Computed values

At the DFT-r2SCAN level, the orthorhombic Ba2Si(001) surface in Pnma (d_slab = 10.0 Å) shows an ionisation energy of 2.01 eV.
At the DFT (LDA) level, the Sn_Al defect in rhombohedral Al3AgTi2 in R-3m (1/12 substitution) shows a density of electronic states g(E) within roughly 0.4 eV on either side of the Fermi level of 0.876 states/eV per atom, a M_tot per cell of 0.002 Bohr magnetons and a largest local magnetic moment (spin contribution) of 0.001 Bohr magnetons.
At the HISS+SOC level, the (010) surface of BaPbHgO2Br2 in Cm (8.2 Å film) (remark: doubtful: it includes the strain energy of another functional's geometry) shows a surface energy per unit area of 0.29 J m⁻².
According to r2SCAN+SOC, the full-Heusler Ru2TiGe(110) surface (d_slab = 4.3 Å) has a density of electronic states g(E) within roughly 0.2 eV on either side of the Fermi level of 0.637 states/eV per atom.
At the DFT-PBEsol level, tetragonal Ag3LiCl4 in I-42m shows an electron effective mass m* of 0.35 m₀.
At the RS-DDH level, the neutral F_i defect in trigonal CrSrLiF6 in P312 (simulation box of 27 atoms) (remark: doubtful) shows a theoretical widest gap in the density of states around EF of 5.622 eV.
Experiment gives AgCuZnSnSe4 (alloy, I-4) a band gap of 1.12 eV (film). According to r2SCANh, Hf substituting for Sn in AgCuZnSnSe4 in I-4 (1 in 4) has a theoretical widest gap in the density of states around EF of 1.055 eV and a theoretical HOMO-LUMO gap of 1.055 eV.
According to DFT-r2SCAN, a neutral Rh vacancy in Ru3RhPt2 in P3m1 (54-atom cell) has a density of electronic states g(E) within roughly 0.4 eV on either side of the Fermi level of 1.030 states/eV per atom.